First-principles data

crystal  space group  case  experimental value  functional  remark  result
LaCo2B2  I4/mmm  neutral Vac_{La}, supercell of 25 atoms  -  DFT (LDA)  -  density of states within about 0.4 eV of the Fermi level 0.424 states/eV per atom
AuSn  Pnma  (001) face, 5.6 Å slab  -  DFT-PBEsol  -  density of states within about 0.4 eV of the Fermi level 0.478 states/eV per atom
Hf2TlC MAX phase  -  -  -  DFT-HSE06  doubtful  density of states within about 0.4 eV of the Fermi level 0.202 states/eV per atom
dicobalt boride  I4/mcm  -  ordered moment 0.8 μB (tetragonal CuAl2-type, for Co)  r2SCAN+rVV10  -  density of states within about 0.4 eV of the Fermi level 0.649 states/eV per atom; spin polarisation near the Fermi level -60.05 %; largest spin moment on one atom 1.445 μB
SrNbO3  I4/mcm  neutral O interstitial, 30-atom cell  -  DFT-r2SCAN  -  density of states within about 0.4 eV of the Fermi level 0.231 states/eV per atom
WRh3  P63/mmc  Sr substituting for Rh, 16.7% Sr  -  DFT-r2SCAN  -  density of states within about 0.4 eV of the Fermi level 0.648 states/eV per atom
Mo3VSe7Te  P3m1  As_{Se} (site 4 of 7), 1 in every 21 substituted  -  TM  -  density of states within about 0.4 eV of the Fermi level 0.234 states/eV per atom; spin polarisation near the Fermi level 7.25 %; net spin moment of the cell 2.589 μB; largest spin moment on one atom 0.868 μB
BaMg2InGa  I4mm  neutral C_{i}, supercell of 25 atoms  -  HSEsol  -  density of states within about 0.4 eV of the Fermi level 0.414 states/eV per atom
VMnNi14  P4/mmm  neutral Mn_{Ni} (site 2 of 5), supercell of 32 atoms  -  DFT-PBEsol  -  density of states within about 0.4 eV of the Fermi level 1.380 states/eV per atom; spin polarisation near the Fermi level -14.96 %; net spin moment of the cell 16.98 μB; largest spin moment on one atom 3.208 μB
Ca2MgAg4Al3  P-4m2  Ti_{Ca}, with 25% titanium  -  MS-PBEl  -  density of states within about 0.4 eV of the Fermi level 0.460 states/eV per atom
Ru5Rh3Pt2  P3m1  -  -  PBEsol+SOC  -  density of states within about 0.4 eV of the Fermi level 1.181 states/eV per atom
Ca2Pd7GaP3  I-4m2  neutral Ca_{Pd} (site 3 of 4), supercell of 26 atoms  -  TM  -  density of states within about 0.4 eV of the Fermi level 0.405 states/eV per atom
Co3Ga2Ge  Cmmm  neutral Co vacancy (next to 6 Co, 4 Ga and 4 Ge), 24-atom cell  -  DFT-PBEsol  -  density of states within about 0.4 eV of the Fermi level 0.619 states/eV per atom; spin polarisation near the Fermi level 6.09 %; net spin moment of the cell 2.879 μB; largest spin moment on one atom 0.549 μB
Ti4Ru5Si  P4/mmm  neutral Si-on-Ru antisite (site 3 of 3), 40-atom cell  -  DFT-HSE06  -  density of states within about 0.4 eV of the Fermi level 0.219 states/eV per atom
Zr5Si3N  P-31m  neutral Vac_{N}, supercell of 54 atoms  -  HISS  -  density of states within about 0.4 eV of the Fermi level 0.341 states/eV per atom
W3ReS4Se4  Pmm2  -  -  optB88-vdW  -  density of states within about 0.4 eV of the Fermi level 0.239 states/eV per atom; largest spin moment on one atom 0.004 μB
Sr2Ag3Zn4Sn  C222  -  -  DFT-HSE06  -  density of states within about 0.4 eV of the Fermi level 0.390 states/eV per atom
ScNbPd6  P4/mmm  -  -  DFT (LDA)  -  density of states within about 0.4 eV of the Fermi level 0.493 states/eV per atom
La4Pt3Zn  Pmm2  -  -  r2SCAN+SOC  -  density of states within about 0.4 eV of the Fermi level 0.751 states/eV per atom
Ca4MgAg3  P4/mmm  Au_{Ag} (site 2 of 3), 1 in every 12 substituted  -  vdW-DF2  -  density of states within about 0.4 eV of the Fermi level 0.752 states/eV per atom
Pd2P  P31m  Zn_{Pd} (11-fold site), 1 in every 18 substituted  -  DFT-r2SCAN  doubtful: this method may have relaxed the cell to another structure than the given one  density of states within about 0.4 eV of the Fermi level 0.462 states/eV per atom
AgAl  Pm-3m  -  -  DFT (LDA)  doubtful  density of states within about 0.4 eV of the Fermi level 0.450 states/eV per atom
SnGe3  C2  -  -  DFT (LDA)  -  density of states within about 0.4 eV of the Fermi level 0.057 states/eV per atom
Hf2GaN  R-3m  -  -  MS-B86bl  -  density of states within about 0.4 eV of the Fermi level 0.336 states/eV per atom
Si5C  P-3m1  -  -  DFT-r2SCAN  -  density of states within about 0.4 eV of the Fermi level 0.082 states/eV per atom
Co2AlSi2  P-3m1  Mo_{Al}, 1 in every 6 substituted  -  DFT-HSE06  -  density of states within about 0.4 eV of the Fermi level 0.174 states/eV per atom
HfTi3Cu2  P4mm  neutral Vac_{Ti} (12-fold site), supercell of 24 atoms  -  HISS  -  density of states within about 0.4 eV of the Fermi level 0.604 states/eV per atom
TaPd14Cu  P4/mmm  Ni_{Pd} (site 3 of 5), 1 in every 28 substituted  -  DFT-PBEsol  -  density of states within about 0.4 eV of the Fermi level 1.086 states/eV per atom; spin polarisation near the Fermi level -5.21 %; net spin moment of the cell 0.885 μB; largest spin moment on one atom 0.511 μB
Ta3Si5C8  P3m1  -  -  MS2  -  density of states within about 0.4 eV of the Fermi level 0.303 states/eV per atom
Pd5Se8  I-4m2  neutral Pd vacancy (6-fold site), 26-atom cell  -  DFT (LDA)  -  density of states within about 0.4 eV of the Fermi level 0.518 states/eV per atom
L12 Fe3Ga  -  Ag_{Ga}, 1 in every 8 substituted  -  HSE03  -  density of states within about 0.4 eV of the Fermi level 0.509 states/eV per atom; spin polarisation near the Fermi level -51.73 %; net spin moment of the cell 65.59 μB; largest spin moment on one atom 2.963 μB
La3SnO3  P-1  Se substituting for O (site 3 of 3), 1 in 12  -  r2SCAN+rVV10  doubtful  density of states within about 0.4 eV of the Fermi level 0.213 states/eV per atom